[DFT (PBEsol)] trigonal Ni2In3 (space group P-3m1), +1.5% uniaxial strain along [11-20]: atomic volume = 17.4 Å³ per atom [observed: unstrained Ni2In3 (P-3m1): volume 17.65 Å³/atom (diffraction)]
[DFT (PBEsol)] tetragonal CoNi2Li (space group P4/mmm): atomic volume = 10.9 Å³ per atom
[HSE06+D3(BJ)] triclinic C6H16Al2Cl4N2 (space group P-1): atomic volume = 11.2 Å³ per atom
[DFT (PBEsol)] tetragonal W3MoCu2Al10 (space group P4/mmm): atomic volume = 14.4 Å³ per atom
[HSE06 hybrid DFT] orthorhombic Au2GaGe2 (space group Cmc21): atomic volume = 20.9 Å³ per atom
[MS-B86bl] cubic RhCu (space group Pm-3m): atomic volume = 12.7 Å³ per atom
[HSE06 hybrid DFT] rhombohedral MgLa4Ag2Zn (space group R-3m), +1% uniaxial strain along [0001]: atomic volume = 29.0 Å³ per atom
[DFT (PBEsol)] wurtzite GeC (space group P63mc): atomic volume = 11.9 Å³ per atom
[MACE-MPA-0 (machine-learned potential)] trigonal Ta2Ni12Si7 (space group P-3): atomic volume = 12.0 Å³ per atom
[SG4] hexagonal Sc3CoGa3Ge2 (space group P-62m): atomic volume = 16.3 Å³ per atom
[DFT (PBEsol)] orthorhombic FePSe (space group Immm): atomic volume = 14.1 Å³ per atom
[DFT (PBEsol)] tetragonal AgCuZnSiSe4 (space group I-4): atomic volume = 22.2 Å³ per atom